Simulation summary

DFT-PBEsol gives hexagonal Cr3Pt (P6_3/mmc) a ΔHf of -0.01 eV/atom.

rev-vdW-DF2 predicts that orthorhombic TaW2 (Fmmm) has a cell volume per atom of 16.5 Å³ per atom.

MACE-MPA-0 (machine-learned potential) predicts that a freestanding sheet of Al2SeS (remark: without LO-TO splitting) has a highest-frequency Γ mode without LO–TO splitting of 434 cm⁻¹.

DFT (r2SCAN) gives monoclinic Y2ScNbO7 (Cm) (+2.4% biaxial strain in the (010) plane) a computed smallest direct gap of 4.658 eV.

When BaO2 (I4/mmm) is measured, the volume is 16.33 Å³/atom (diffraction). vdW-DF-cx predicts that tetragonal barium dioxide has a cell volume per atom of 16.5 Å³ per atom.

DFT (LDA) predicts that orthorhombic PbMnCl6 (Pmma) has a largest on-site spin moment of 3.604 μ_B.

WC predicts that AlIn3N4 (P-43m) has an electron effective mass m* of 0.07 m_0.

PET-OMat-S (machine-learned potential) gives rhombohedral Zn2GaIn3O8 (R-3m) (+2.4% biaxial strain in the (0001) plane, other dimensions held) a strain energy per atom of 13.64 meV/atom and a mean in-plane stress (negative in compression) of 6.741 GPa.

HSE06@PBE predicts that AlB3N3P (Imm2) (at 3 GPa) has a computed smallest direct gap of 2.931 eV.

MACE-MPA-0+D3(BJ) (machine-learned potential) predicts that Cu2InAlO4 (P-3m1) (remark: without LO-TO splitting) has a highest-frequency Γ mode without LO–TO splitting of 732 cm⁻¹.

DFT-PBEsol predicts that tetragonal LaScIn6 (P4/mmm) (+3.6% biaxial strain in the (001) plane) has a computed energy gap of 0.00 eV.

DFT-PBE predicts that Nb4W2Co7 (R-3m) has a cell volume per atom of 13.4 Å³ per atom.

DFT-PBEsol predicts that monoclinic Ge2BiSbS5 (Cm) (remark: doubtful: the gap is so narrow that the bands may be inverted) has an electron effective mass m* of 0.14 m_0.

DFT-PBE gives monoclinic Ba3Ti3O8 (C2/m) (-2% uniaxial strain along [100]) a DOS near EF (about ±0.4 eV) of 0.307 states/eV per atom, an electron spin polarization in an energy window around EF of 43.10 %, a largest on-site spin moment of 0.458 μ_B, a strain energy per atom of 3.578 meV/atom and an axial stress under uniaxial loading (tensile positive) of -3.861 GPa.

DFT-PBE gives hexagonal MgCo3C2 (P6_422) a net spin moment of 0.00 μ_B/atom.

When LiTaO3 (R3c) is measured, the optical gap is 4.7 eV (near-stoichiometric ferroelectric LiTaO3, UV-visible-NIR absorption). HSE03 gives ferroelectric lithium metatantalate (R3c) a computed energy gap of 4.98 eV.

Experimentally, WSSe (alloy, P63/mmc) has an optical gap of 1.77 eV (1 layer, micro-photoluminescence peak). PBE+D3(BJ) predicts that trigonal WSSe (P-3m1) (+1% uniaxial strain along [11-20]) has a computed smallest direct gap of 1.662 eV.

DFT-PBE predicts that monoclinic hafnium zirconate (Pc) (-1.5% biaxial strain in the (001) plane) has a strain energy per atom of 6.973 meV/atom and a mean in-plane stress (negative in compression) of -6.657 GPa.

Measurements on unstrained GaSe (P63/mmc) find a band gap of 2.0 eV. hybrid DFT (HSE06) predicts that β-gallium monoselenide (+2.4% biaxial strain in the (0001) plane, other dimensions held) has a computed energy gap of 1.21 eV.

Measurements on CuSe (P63/mmc) find a volume of 19.31 Å³/atom (diffraction). revTPSS predicts that CuSe (P63mc) has a cell volume per atom of 19.9 Å³ per atom.

In the lab, La2CoTiO6 (P21/c) shows an ordered moment of 2.88 μB (for Co, 1.5 K, neutron powder diffraction). DFT-PBEsol predicts that tetragonal La2CoTiO6 (P4/mmm) has a DOS near EF (about ±0.2 eV) of 0.186 states/eV per atom, an electron spin polarization in an energy window around EF of -11.27 % and a largest on-site spin moment of 0.431 μ_B.

PBE+D3(BJ) predicts that orthorhombic AuAlTeSe (Pmm2) has a frequency of the lowest Γ-point optical mode (negative values denote imaginary frequencies) of -90.53 cm⁻¹.

HSE06@PBE gives trigonal HfSn3S2Se6 (P3m1) (+1.6% biaxial strain in the (0001) plane) a computed energy gap of 1.15 eV.

In experiments on ZnSiO3 (C2/c), the volume is 11.05 Å³/atom (diffraction). PET-OMat-S (machine-learned potential) predicts that monoclinic zinc metasilicate (C2/m) has a cell volume per atom of 9.8 Å³ per atom.

As measured, GaAs (F-43m) has a shear modulus of 46.6 GPa and a Young's modulus of 118 GPa. GFN1-xTB (tight binding) gives wurtzite gallium monoarsenide (P6_3mc) a GH of 28.91 GPa, an E_VRH of 73.68 GPa, a C11 of 96.62 GPa, a C12 of 36.66 GPa, a C13 of 26.49 GPa and a C33 of 117.3 GPa.

DFT-PBE predicts that PbCdSeTe (R3m) has a unit-cell edge length a of 4.364 Å, a unit-cell parameter c of 21.29 Å, a ρ_calc of 7.465 g/cm^3, a nearest-neighbor distance averaged over all atoms of 3.008 Å, a shortest bond length from Te to its first coordination sphere of 3.056 Å and a longest Te bond length in the first coordination shell of 3.242 Å.

As measured, Cd4ZnTe5 (alloy, F-43m) has a band gap of 1.57 eV (300 K, optical transmission cut-on). HSE06@PBE predicts that monoclinic Cd4ZnTe5 (Cm) has a computed energy gap of 1.58 eV.

DFT-PBE gives orthorhombic Ni4GeSi3 (Pmc2_1) (remark: doubtful: it includes the strain energy of another functional's geometry) a ΔHf of -0.42 eV/atom.

DFT (r2SCAN) predicts that monoclinic Mg2CdIn2SiO8 (Cm) (-1.6% biaxial strain in the (001) plane) (remark: doubtful) has a hole effective mass mh* harmonically averaged over directions of 2.311 m_0.

DFT-PBEsol predicts that rhombohedral MgSnCSe (R3m) (-2.4% uniaxial strain along [11-20], other dimensions held) has a computed energy gap of 0.00 eV.

SCAN predicts that monoclinic YScAlN3 (C2/m) (at 1.5 GPa) has a hole effective mass mh* harmonically averaged over directions of 0.423 m_0.

As measured, La2O3 (C-form, Ia-3) has an optical gap of 5.6 eV (film, onset of strong absorption, UV absorption edge). DFT-PBEsol gives hexagonal La2O3 (P-3m1) (-4.5% biaxial strain in the (11-20) plane, other dimensions held) a computed smallest direct gap of 3.831 eV.